DFT (PBEsol) run on Mn2CoAl (F-43m, cubic), (110)-plane biaxial strain: -0.75% (remark: doubtful) finished: net magnetization = 0.50 μB/atom; vs measured: unstrained Mn2CoAl (F-43m): saturation moment per atom = 0.515 μB (polycrystal, 5 K, SQUID VSM magnetisation)
N12 run on Co3PtNi2 (P3m1, trigonal) finished: net magnetization = 1.05 μB/atom
DFT (PBEsol) run on Nb2CoAl4 (Cm, monoclinic), alternating spin-up and spin-down (001) planes finished: net magnetization = 0.00 μB/atom
DFT (PBEsol) run on Fe6In2SnSb (P-6m2), spins ferromagnetic finished: net magnetization = 1.24 μB/atom
PBEsol+SOC run on Hf2Ir2Co2ZnIn (P-4m2, tetragonal) finished: net magnetization = 0.14 μB/atom
DFT (LDA) run on ZrMnGe (I4/mmm, tetragonal), ε_[001] = +2.25%, uniaxial finished: net magnetization = 0.49 μB/atom
vdW-DF2 run on Fe4Co6NiPd5 (P-1, triclinic) finished: net magnetization = 1.44 μB/atom
PBEsol+U run on SrCrF4 (I4/mcm, tetragonal), FM state finished: net magnetization = 0.67 μB/atom